Computed values

MnWF5 (Amm2) | r2SCAN+U | volume: 16.6 Å³ per atom
Cs₂HfZr₃O₉ (R3m) | DFT (r2SCAN) | volume: 15.8 Å³ per atom
Y₂MnMoO₆ (P2₁/c) | r2SCAN+U | volume: 12.2 Å³ per atom
Cs₂LaNpO₆ (Fm3̄m) | DFT (r2SCAN) | volume: 18.0 Å³ per atom
wolframite-type MgMoO₄ | r2SCAN+U | volume: 10.9 Å³ per atom [measured: MgMoO4 (C2/m): volume = 13.23 Å³/atom (293 K, diffraction)]
RuVO5 (Cc) | r2SCAN+U | volume: 10.4 Å³ per atom
Cs2CrO4 (C2/m) | DFT (PBE) | volume: 22.9 Å³ per atom [measured: Cs2CrO4 (Pnma): volume = 20.71 Å³/atom (diffraction)]
CaLaMn₂Ge₄ (I4̄m2) | DFT (r2SCAN) | volume: 20.9 Å³ per atom
BiPt₃Se₅ (P31c) | DFT (PBEsol) | volume: 20.9 Å³ per atom
Cs₂ZnBrCl₃ (P2₁2₁2₁) | HSEsol | volume: 35.0 Å³ per atom
CuCr₂Se₄ (P3̄m1) | DFT (r2SCAN) | volume: 19.9 Å³ per atom [measured: CuCr2Se4 (Fd-3m): volume = 19.72 Å³/atom (293 K, diffraction)]
SrGe(BO₃)₂ (P2₁/c) | PBE0 | volume: 10.8 Å³ per atom
BaRh3In2 (P6/mmm), no spin | DFT (r2SCAN) | volume: 21.0 Å³ per atom
Li₂Mo₂N₃S (P3m1) | r2SCAN+rVV10 | volume: 10.7 Å³ per atom
Li₃TlTiSe₄ (P4̄3m) | r2SCAN+rVV10 | volume: 28.0 Å³ per atom
Ta₃I₇ (Cmce) | rev-vdW-DF2 | volume: 34.5 Å³ per atom [measured: volume = 33.87 Å³/atom (diffraction)]
Y₂Pt₃Si (P2₁/m) | DFT (r2SCAN) | volume: 19.2 Å³ per atom
MnCN₂ (Fdd2) | DFT (r2SCAN) | volume: 14.2 Å³ per atom
Sm₃CBi (Pm3̄m), no spin | DFT (r2SCAN) | volume: 25.6 Å³ per atom
Pd₃P₂S₈ (P3̄m1) | DFT (PBE) | volume: 26.7 Å³ per atom [measured: volume = 22.54 Å³/atom (diffraction)]
RbC₂O₂ (C2/m) | DFT (r2SCAN) | volume: 16.4 Å³ per atom
ordered Cs₀.₅Na₀.₅NiH₃ (P6₃/mmc) | DFT (r2SCAN) | volume: 11.2 Å³ per atom
MnF₃ (I4₁/a) | r2SCAN+U | volume: 17.5 Å³ per atom [measured: MnF3 (C2/c): volume = 12.55 Å³/atom (diffraction)]
CdGe₂O₅ (P1̄) | hybrid DFT (HSE06) | volume: 11.3 Å³ per atom